Computed values

Formula  Space group  System  Method  Remark  Result  measured
triclinic Sn3As2Se3S3  P1, no. 1  -  DFT (LDA)  -  formation energy -0.3 eV/atom  -
ZrSi2-type hafnium disilicide  -  +1.5% biaxial strain in the (010) plane  SOGGA  -  volume 16 Å³/atom  unstrained HfSi2 (Cmcm): volume = 16.23 Å³/atom (diffraction)
orthorhombic LuTi2Al3Ga  Fmm2, no. 42  -  DFT-r2SCAN  -  formation energy -0.5 eV/atom  -
V6IrAu  Pm-3  -  DFT-r2SCAN  -  density of states within about 0.2 eV of the Fermi level 1.095 states/eV per atom  -
orthorhombic HfNb3Sn2  Amm2, no. 38  -  LAK  doubtful: it includes the strain energy of another functional's geometry  formation energy -0.1 eV/atom  -
trigonal ordered Mg0.25Zn0.75Se0.5Te0.5  P3m1, no. 156  -  PET-MAD-S 1.6 (machine-learned potential)  -  shear modulus (Hill average) 21.85 GPa; Young's modulus (Hill average) 56.83 GPa; elastic constant C11 76.99 GPa; elastic constant C12 32.29 GPa; elastic constant C13 28.03 GPa; elastic constant C33 97.79 GPa  -
Zr5TiSn2  I4/mmm  -  DFT-r2SCAN  -  volume 22 Å³/atom  -
monoclinic ordered Cs0.5Rb0.5HS  Pm, no. 6  -  DFT-HSE06  -  computed band gap 4.2 eV  -